{"compound": "monoclinic KCoSiO4", "space_group": "Cc", "method": "PBE+U", "cell volume per atom [Å3/atom]": 15.6}
{"compound": "monoclinic hafnium trichloride", "space_group": "C2/m", "method": "rev-vdW-DF2", "cell volume per atom [Å3/atom]": 23.7}
{"compound": "Cs2AgGaCl6", "space_group": "P-3m1", "system": "+2.4% uniaxial strain along [0001]", "method": "PBE", "cell volume per atom [Å3/atom]": 32.7}
{"compound": "hexagonal tantalum monocarbide", "space_group": "P6_3mc", "method": "r²SCAN", "cell volume per atom [Å3/atom]": 14.0, "lab value": "TaC (Fm-3m): volume = 11.04 Å³/atom (diffraction)"}
{"compound": "orthorhombic NiCo2B", "space_group": "Pnma", "method": "PBEsol", "cell volume per atom [Å3/atom]": 9.0}
{"compound": "NiSi", "space_group": "P4/mmm", "method": "LDA", "cell volume per atom [Å3/atom]": 10.7, "lab value": "NiSi (Pnma): volume = 12.15 Å³/atom (diffraction)"}
{"compound": "orthorhombic SnGeSe2", "space_group": "Pmn2_1", "system": "-0.8% biaxial strain in the (010) plane", "method": "rev-vdW-DF2", "cell volume per atom [Å3/atom]": 25.0}
{"compound": "Ti2TaNbO8", "space_group": "Pm", "method": "PBEsol", "cell volume per atom [Å3/atom]": 11.1}
{"compound": "trigonal GaAlCO", "space_group": "P3m1", "system": "at 15 GPa", "method": "RPBE", "cell volume per atom [Å3/atom]": 11.5}
{"compound": "tetragonal Ge3Sb5", "space_group": "P4mm", "method": "PBE", "cell volume per atom [Å3/atom]": 27.3}
{"compound": "monoclinic Mg4Se3Te", "space_group": "Cm", "system": "-1.5% biaxial strain in the (001) plane", "method": "PET-MAD-S 1.6 (machine-learned potential)", "cell volume per atom [Å3/atom]": 27.7}
{"compound": "trigonal K2PtC2", "space_group": "P-3m1", "method": "LDA", "cell volume per atom [Å3/atom]": 22.4}
{"compound": "AuCu3-type ScIn3", "space_group": "Pm-3m", "method": "PBEsol", "cell volume per atom [Å3/atom]": 22.1, "lab value": "volume = 22.18 Å³/atom (diffraction)"}
{"compound": "orthorhombic TiNbGe4", "space_group": "F222", "method": "r²SCAN", "cell volume per atom [Å3/atom]": 16.0}
{"compound": "monoclinic W4S7Se", "space_group": "Cm", "method": "MACE-MPA-0+D3(BJ) (machine-learned potential)", "cell volume per atom [Å3/atom]": 18.2}
{"compound": "rhombohedral TaNbC2", "space_group": "R-3m", "method": "PBE", "cell volume per atom [Å3/atom]": 11.1}
{"compound": "trigonal InGaPAs", "space_group": "P3m1", "method": "GFN1-xTB (tight binding)", "cell volume per atom [Å3/atom]": 24.4}
{"compound": "BaCl2", "space_group": "P-62m", "system": "-3% uniaxial strain along [0001]", "method": "LAK", "cell volume per atom [Å3/atom]": 29.8, "lab value": "unstrained BaCl2 (Fm-3m): volume = 32.95 Å³/atom (diffraction)"}
{"compound": "Sn2Ge3Te5", "space_group": "C2/m", "method": "PBE", "cell volume per atom [Å3/atom]": 29.2}
{"compound": "trigonal CrMoN2", "space_group": "P3m1", "method": "TPSS", "cell volume per atom [Å3/atom]": 9.2}
{"compound": "orthorhombic CdMnZnS3", "space_group": "Imm2", "system": "+0.75% biaxial strain in the (001) plane", "method": "PBEsol", "cell volume per atom [Å3/atom]": 21.2}
{"compound": "trigonal Mo2S3Se", "space_group": "P3m1", "system": "-1% uniaxial strain along [0001]", "method": "PET-MAD-S 1.6+D3(BJ) (machine-learned potential)", "cell volume per atom [Å3/atom]": 18.3}
{"compound": "TiPd austenite", "method": "AM05", "cell volume per atom [Å3/atom]": 15.3, "lab value": "volume = 16.08 Å³/atom (diffraction)"}
{"compound": "monoclinic titanium trisulfide", "space_group": "P2_1/m", "method": "GFN1-xTB (tight binding)", "remark": "doubtful", "cell volume per atom [Å3/atom]": 16.2, "lab value": "volume = 18.12 Å³/atom (293 K, diffraction)"}
{"compound": "orthorhombic Pt2GeSi", "space_group": "Pmc2_1", "system": "+1% biaxial strain in the (001) plane", "method": "SevenNet-0 (machine-learned potential)", "cell volume per atom [Å3/atom]": 16.4}
{"compound": "monoclinic Rb2CaHfSe4", "space_group": "C2/m", "system": "+1.2% uniaxial strain along [100]", "method": "PBEsol", "cell volume per atom [Å3/atom]": 28.5}
{"compound": "NiAs-type chromium antimonide", "space_group": "P6_3/mmc", "system": "spins alternating (0001) planes", "method": "r²SCAN", "cell volume per atom [Å3/atom]": 20.9, "lab value": "CrSb (P63/mmc): volume = 19.88 Å³/atom (diffraction)"}
{"compound": "rhombohedral Zn7S4Se3", "space_group": "R3m", "system": "R3m order with 14% unlike pairs", "method": "Stillinger-Weber (force field)", "cell volume per atom [Å3/atom]": 21.1}
{"compound": "ScGa2Al2N5", "space_group": "C2/m", "method": "LDA", "cell volume per atom [Å3/atom]": 9.2}
{"compound": "beta-brass (CuZn)", "space_group": "Pm-3m", "system": "-3.6% biaxial strain in the (110) plane", "method": "vdW-DF-cx", "cell volume per atom [Å3/atom]": 11.8, "lab value": "unstrained CuZn (Pm-3m): volume = 12.77 Å³/atom (diffraction)"}
{"compound": "orthorhombic Fe3NiB4", "space_group": "Imm2", "system": "-1.2% biaxial strain in the (010) plane", "method": "PBEsol", "cell volume per atom [Å3/atom]": 7.7}
{"compound": "tetragonal PbSrNb2O6", "space_group": "P4/mmm", "system": "+1.2% biaxial strain in the (001) plane", "method": "r²SCAN", "cell volume per atom [Å3/atom]": 13.5}